{"compound": "HfW2O8", "space_group": "P-3m1", "system": "+2% biaxial strain in the (0001) plane, other dimensions held", "method": "HSE06+D3(BJ)", "calculated smallest valence-to-conduction band gap at the same k-point [eV]": 5.156}
{"compound": "OsPt6Ni", "space_group": "No. 123", "method": "LDA", "density of states within about 0.2 eV of the Fermi energy [states/eV per atom]": 1.310, "spin polarisation in the vicinity of the Fermi level [%]": -6.57, "maximum site-projected spin moment [Bohr magnetons]": 0.271}
{"compound": "Zn2Sn2BiAsSb2", "space_group": "No. 1", "system": "ε_[001] = +2.4%, uniaxial", "method": "SevenNet-l3i5 (machine-learned potential)", "mean atomic volume [A^3/atom]": 31.9}
{"compound": "CuMnO2", "space_group": "No. 2", "system": "ε_[100] = +0.5%, uniaxial", "observed": "unstrained CuMnO2 (triclinic low-temperature crednerite (C-1 setting), P-1): ordered moment 3.03 μB (for Mn, 4 K, neutron powder diffraction)", "method": "GGA-PBEsol", "maximum site-projected spin moment [Bohr magnetons]": 3.478, "E_strained − E_unstrained [meV atom⁻¹]": 0.126, "uniaxial stress σ (positive in tension) [GPa]": 0.914}
{"compound": "ordered Mg0.25Hg0.75S0.5Se0.5", "space_group": "No. 160", "system": "keeping the MgCd3S2Se2 lattice", "method": "SevenNet-l3i5 (machine-learned potential)", "G_Hill [GPa]": 13.46, "modulus of elasticity (Hill average) [GPa]": 37.05, "C11 [GPa]": 70.87, "C12 [GPa]": 40.92, "C13 [GPa]": 36.98, "C33 [GPa]": 80.10}
{"compound": "Co2VSi2", "space_group": "No. 139", "method": "GGA-PBEsol", "mean atomic volume [A^3/atom]": 12.0}
{"compound": "BaIr", "space_group": "No. 62", "method": "MACE-MPA-0 (machine-learned potential)", "formation enthalpy [eV atom⁻¹]": -0.18}
{"compound": "VPt2SSe5", "space_group": "No. 156", "method": "rev-vdW-DF2+SOC", "density of states within about 0.2 eV of the Fermi energy [states/eV per atom]": 0.441, "maximum site-projected spin moment [Bohr magnetons]": 1.471, "highest atom-resolved orbital moment mL in absolute value [Bohr magnetons]": 0.049}
{"compound": "1T-PtSe2", "space_group": "No. 164", "system": "biaxially strained by +1.5% in the (0001) plane", "observed": "unstrained PtSe2 (P-3m1): volume 20.18 Å³/atom (diffraction)", "method": "r2SCAN+D3(BJ)", "mean atomic volume [A^3/atom]": 20.8}
{"compound": "PtCu3", "space_group": "Pmm2", "system": "-3% uniaxial strain along [010]", "method": "GGA-PBEsol", "longest Cu–X distance (X = first-shell neighbor) [angstrom]": 2.802, "mean transverse strain ε_trans [%]": 0.945}
{"compound": "In2ScPd3", "space_group": "No. 123", "method": "PET-OMat-S (machine-learned potential)", "bulk elastic modulus [GPa]": 104}
{"compound": "Pb2CdSn3S6", "space_group": "No. 12", "method": "r²SCAN", "directional harmonic mean hole mass ⟨1/mh*⟩⁻¹ [m0]": 0.179}
{"compound": "Sc3Rh4Zn", "space_group": "No. 166", "method": "r²SCAN", "density of states within about 0.2 eV of the Fermi energy [states/eV per atom]": 0.283}
{"compound": "ordered Ba0.8Sr0.2Te", "space_group": "No. 166", "method": "GGA-PBEsol", "average electron effective mass [m0]": 0.35}
{"compound": "Pt5AgSe", "space_group": "No. 123", "method": "SevenNet-0 (machine-learned potential)", "C44 [GPa]": 23.55, "ν_VRH": 0.417, "polycrystalline P-wave velocity [km/s]": 3.694, "transverse elastic wave velocity in the polycrystal [km/s]": 1.395, "elastic Debye temperature θD [K]": 184.0}
{"compound": "ScRh4In3", "space_group": "Pmmm", "system": "+1.5% uniaxial strain along [010]", "method": "GGA-PBEsol", "calculated band gap [eV]": 0.00}
{"compound": "TiVInC", "space_group": "No. 186", "method": "r²SCAN", "mean atomic volume [A^3/atom]": 14.1}
{"compound": "AgCuInGaSe4", "space_group": "No. 82", "system": "biaxially strained by +2% in the (100) plane", "method": "HSE06", "lattice parameter c [angstrom]": 11.63, "D_calc [g/cm³]": 5.510, "nearest-neighbor distance averaged over all atoms [angstrom]": 2.491, "shortest In–neighbor distance in the first coordination shell [angstrom]": 2.618, "longest In–X distance (X = first-shell neighbor) [angstrom]": 2.621, "perpendicular strain ε⊥ along the (100) normal [%]": -2.624}
{"compound": "Fe3PtNi2", "space_group": "No. 156", "method": "HSE06", "net magnetic moment μ [μ_B/atom]": 1.84}
{"compound": "EuLiTeF", "space_group": "P4/nmm", "method": "r²SCAN", "C44 [GPa]": 32.36, "maximum site-projected spin moment [Bohr magnetons]": 6.849, "ν_VRH": 0.243, "polycrystalline P-wave velocity [km/s]": 3.664, "transverse elastic wave velocity in the polycrystal [km/s]": 2.135, "elastic Debye temperature θD [K]": 253.0}
{"compound": "Ta2WN3", "space_group": "No. 143", "system": "biaxially strained by -1.5% in the (0001) plane", "method": "r²SCAN", "mean atomic volume [A^3/atom]": 11.0}
{"compound": "TiMoWO9", "space_group": "No. 99", "method": "r2SCAN+rVV10", "net magnetic moment μ [μ_B/atom]": 0.16}
{"compound": "ordered Pd2In0.5Ga2.5", "space_group": "No. 8", "method": "r²SCAN", "a-axis length [angstrom]": 12.90, "unit-cell edge length b [angstrom]": 4.281, "lattice parameter c [angstrom]": 7.435, "D_calc [g/cm³]": 8.764, "nearest-neighbor distance averaged over all atoms [angstrom]": 2.572, "lattice angle β of the conventional cell [°]": 124.9}
{"compound": "LuZn4", "space_group": "No. 139", "method": "BEEF-vdW", "mean atomic volume [A^3/atom]": 17.8}